HSEsol+SOC run on hexagonal PtSn, (11-20) in-plane biaxial strain of +1.6% (remark: without LO-TO splitting) finished: maximum zone-center phonon frequency (no LO-TO splitting) = 187 cm^-1
r2SCAN run on ZrTa2Rh9 (space group P-3m1) finished: volume = 14.7 Å^3/atom
PBEsol run on intermetallic Zr2AuAg (space group Cmmm), fixed Zr2AuZn cell finished: lowest ω_opt(Γ) (< 0 if imaginary) = 87.60 cm^-1
PBEsol run on intermetallic NbTa2Mo5 (space group I4/mmm) finished: incompressibility = 251 GPa
r2SCAN run on Ba6Se3TeS2 (space group C2/m) finished: lowest ω_opt(Γ) (< 0 if imaginary) = 49.53 cm^-1
r2SCAN run on calcium vanadium oxide (Ca3VO4) (space group P2/c) (remark: doubtful) finished: mh* (harmonic average over directions) = 4.043 m0
HISS run on B2PAs (space group I-42d), [110] axis strained by -4.5%, remaining dimensions unchanged finished: theoretical direct gap Eg,dir = 1.776 eV
MACE-MPA-0 (machine-learned potential) run on ordered Ga0.4Al0.6N (space group R3m) finished: formation energy from the elements = -1.08 eV per atom
SCAN+rVV10 run on cesium rubidium potassium oxide (CsRbK2O4) (space group C2) finished: theoretical VBM–CBM gap = 2.65 eV
PBEsol run on intermetallic La2Pt4ZnAg3 (space group C222) finished: incompressibility = 119 GPa
LDA run on MnFeB2 (space group Amm2), +3% biaxial strain in the (001) plane finished: net magnetic moment μ = 0.82 Bohr magnetons per atom; vs experiment: unstrained MnFeB2 (alloy, Pnma): saturation moment per atom 0.6816 μB (magnetometry)
r2SCAN run on intermetallic IrRu3 (space group Pm-3m) finished: formation energy from the elements = 0.02 eV per atom
rSCAN run on intermetallic Mg2TiGa (space group P4/mmm) finished: DOS near EF (about ±0.2 eV) = 0.546 states/eV per atom, mean Fermi speed = 3.745 10⁵ m/s
HSE06 run on Ba5Sb2P2 (space group Cc) (remark: doubtful: it includes the strain energy of another functional's geometry) finished: alloy formation enthalpy from the Cmce parent compounds Ba5P4 and Ba5Sb4 = 32.60 meV/atom
r2SCAN+SOC run on B11 TiAu (space group P4/nmm), +2.25% shear strain between [110] and [001] finished: DOS near EF (about ±0.2 eV) = 0.503 states/eV per atom, mean Fermi speed = 4.297 10⁵ m/s, E_strain = 2.401 meV/atom, τ_shear = 2.069 GPa
r2SCAN+SOC run on lanthanum yttrium germanide (La2YGe) (space group P4/mmm) finished: DOS near EF (about ±0.2 eV) = 1.117 states/eV per atom, mean Fermi speed = 3.544 10⁵ m/s
PBEsol run on CdGeP2 chalcopyrite finished: G_Hill = 36.97 GPa, polycrystalline Young's modulus (Hill) = 94.99 GPa, single-crystal elastic constant C11 = 109.5 GPa, single-crystal elastic constant C12 = 55.69 GPa, single-crystal elastic constant C13 = 58.11 GPa, single-crystal elastic constant C33 = 98.96 GPa
Tersoff (force field) run on zincite (ZnO), (10-10) in-plane biaxial strain of -0.75% finished: volume = 11.7 Å^3/atom; vs experiment: unstrained ZnO (P63mc): volume 11.90 Å³/atom (298 K, diffraction)
HSE06 run on ordered Sn0.125Si0.875 (space group Cm), (001) in-plane biaxial strain of +0.8% (remark: without LO-TO splitting) finished: maximum zone-center phonon frequency (no LO-TO splitting) = 509 cm^-1
GFN1-xTB (tight binding) run on InGa5NP4As (space group R3) finished: incompressibility = 70 GPa
HSEsol run on BeZn4SeTe4 (space group Imm2), +1.5% biaxial strain in the (100) plane, other dimensions held finished: theoretical VBM–CBM gap = 2.11 eV
PBEsol run on NaK2I3 (space group C2/m) finished: volume = 39.4 Å^3/atom
r2SCAN+D3(BJ)-ATM run on Na2SiS3 (space group Cmc21), fixed Ag2SiS3 cell finished: lowest ω_opt(Γ) (< 0 if imaginary) = -36.66 cm^-1, ⟨ε∞⟩ = 3.727, orientationally averaged refractive index in the long-wavelength limit = 1.931
r2SCAN run on intermetallic Ni4Mg2In5Sn (space group P-42m) finished: formation energy from the elements = -0.15 eV per atom
PET-OMat-S (machine-learned potential) run on iridium palladium silicide (IrPdSi) (space group F-43m) finished: volume = 15.2 Å^3/atom
r2SCAN0 run on ordered Al2Se1.5S1.5 (space group Cm) finished: theoretical VBM–CBM gap = 3.27 eV
r2SCAN-L run on intermetallic CdZr2Au3 (space group P4/mmm) finished: formation energy from the elements = -0.41 eV per atom
r2SCAN-L run on NbPt3 (space group Pm-3m) finished: volume = 16.0 Å^3/atom; vs experiment: NbPt3 (P21/m): volume 15.35 Å³/atom (diffraction)
r2SCAN+SOC run on intermetallic SrMgCu (space group P4/nmm) finished: theoretical VBM–CBM gap = 0.00 eV
WC run on titanium hafnium oxide (TiHf2O6) (space group P-31m) (remark: without LO-TO splitting) finished: maximum zone-center phonon frequency (no LO-TO splitting) = 745 cm^-1
DD-RSH-CAM run on Rb2SeBr4 (space group I4/mmm) finished: theoretical direct gap Eg,dir = 4.434 eV
HSE06 run on Mn2Fe2N (space group P4/mmm) finished: net magnetic moment μ = 2.64 Bohr magnetons per atom